With PET-OMAD-S (machine-learned potential), we obtain for YIn6GaN8 (#156) a lowest zone-center optical phonon frequency (negative if imaginary) of 25.82 cm-1, a mean phonon thermal conductivity κ_ph at a temperature of 300 K of 31.37 W/mK, an in-plane (⊥ c) lattice thermal conductivity at room temperature of 38.48 W/mK, a c-axis lattice thermal conductivity at room temperature of 17.14 W/mK and a mean κ_lat of the monoisotopic crystal at room temperature of 31.65 W/mK.
Calculations on K3NaN4Br2 (Cm) (on the lattice of K3NaN4Cl2) with DFT (r2SCAN) yield a mean nearest-neighbour distance of 2.104 Å and an average distance from the Br site to its 6 nearest neighbors of 3.085 Å.
With SCAN+rVV10, we obtain for BaAl2O4 (#40) (-1% biaxial strain in the (001) plane) an average volume per atom of 14 Å^3/atom. In experiments on unstrained BaAl2O4 (P6322), the volume is 14.88 Å³/atom (diffraction).
Calculations on Sc3SnO (#221) with DFT (LDA) yield a lowest zone-center optical phonon frequency (negative if imaginary) of 157.1 cm-1.
With optB86b-vdW, we obtain for Hf4RhZn (#123) (+2% biaxial strain in the (001) plane) a mean density of states in a window of roughly ±0.2 eV centred on E_F of 0.618 states/eV per atom, a strain-induced change in total energy of 7.954 meV per atom and a mean biaxial stress (tension positive) of 3.572 GPa.
With WC, we obtain for antifluorite Rb2Te (Fm-3m) a calculated band-gap energy of 2.0 eV. Measurements on Rb2Te (phase not stated) find a band gap of 3.3 eV.
With DFT (PBEsol), we obtain for AuAlSnS4 (#82) an E_form of -0.5 eV per atom.
With N12, we obtain for Ba2PbSnSe3S (#6) (-1% uniaxial strain along [001]) a calculated min. direct gap of 1.349 eV.
With PET-OMat-S (machine-learned potential), we obtain for Li2ScTlS2Se2 (#1) an arithmetic mean of the Voigt and Reuss shear moduli of 10.12 GPa, an E_Hill of 27.37 GPa, a highest phonon frequency at q = 0 for the cell used in the calculation of 336.4 cm-1, a mixing energy relative to LiTlSSe and LiScSSe in the Cc structure of 8.152 meV per atom, a Poisson's ratio (Hill) of 0.352 and a v_L (polycrystal) of 3.360 km/s.
Calculations on rutile RuO2 with WC (remark: without LO-TO splitting) yield a top zone-centre optical mode of 730 cm-1. In the lab, RuO2 (P42/mnm) shows a highest zone-centre phonon of 716 cm⁻¹ (rutile, single crystal, B2g, highest of Raman-active modes only, Raman scattering).
Calculations on Y3AsTe2 (#164) with PET-OMat-S (machine-learned potential) yield an arithmetic mean of the Voigt and Reuss shear moduli of 30.78 GPa, an E_Hill of 79.65 GPa, a C11 of 105.2 GPa, a C12 of 35.29 GPa, a C13 of 53.41 GPa and a C33 of 84.94 GPa.
Calculations on Ba2Ni2In (#166) with DFT (PBEsol) yield an a-axis lattice constant of 4.429 Å, a cell length c of 28.46 Å, a ρ_calc of 5.223 g cm⁻³, a mean nearest-neighbour distance of 2.704 Å, a shortest Ni–X distance (X in the first shell) of 2.587 Å and a maximum first-shell bond length around nickel of 2.880 Å.
With rMS-RPBEl, we obtain for NbC (#221) an average volume per atom of 14 Å^3/atom. As measured, NbC (Fm-3m) has a volume of 11.16 Å³/atom (diffraction).
With AM05, we obtain for Zn3Ga5 (R-3m) (remark: doubtful: it includes the strain energy of another functional's geometry) an E_form of 0.0 eV per atom.
Calculations on SC16 GaAs with HISS yield an average volume per atom of 21 Å^3/atom. In the lab, GaAs (F-43m) shows a volume of 22.59 Å³/atom (diffraction).
With r²SCAN-L, we obtain for RuGa2Al6 (#189) an average volume per atom of 16 Å^3/atom.
Calculations on Hf2ZrSnSe8 (#156) with r²SCAN+D3(BJ)-ATM yield a lowest zone-center optical phonon frequency (negative if imaginary) of 14.12 cm-1, a one-third of the trace of the high-frequency dielectric tensor of 9.332 and a direction-averaged n(0) of 3.055.
Calculations on LiPbBi (#129) with DFT (PBEsol) yield an average volume per atom of 26 Å^3/atom.
Calculations on ordered Na0.5Li1.5BF5 (#12) (-0.5% biaxial strain in the (001) plane) with hybrid DFT (HSE06) yield a calculated min. direct gap of 9.684 eV, a strain-induced change in total energy of 0.143 meV per atom and a mean biaxial stress (tension positive) of -0.405 GPa.
Calculations on FeNi5 (#123) with DFT (LDA) (remark: doubtful: it includes the strain energy of another functional's geometry) yield an E_form of 0.0 eV per atom.
With DFT (r2SCAN), we obtain for Sr2MgN6C6O6 (#148) a ρ_calc of 3.365 g cm⁻³, a mean nearest-neighbour distance of 1.478 Å, an a-axis lattice constant of 6.796 Å, a cell length c of 16.72 Å and a Sr–neighbour distance averaged over the 9 closest atoms of 2.737 Å.
With DFT (PBEsol), we obtain for In4NP3 (P3m1) (remark: without LO-TO splitting) a top zone-centre optical mode of 498 cm-1.
With DFT (r2SCAN), we obtain for MgTi5 (#187) (at 5 GPa) a mean density of states in a window of roughly ±0.2 eV centred on E_F of 0.839 states/eV per atom.
Calculations on Ti6PdPb (#200) with vdW-DF (remark: doubtful: it includes the strain energy of another functional's geometry) yield an E_form of -0.1 eV per atom.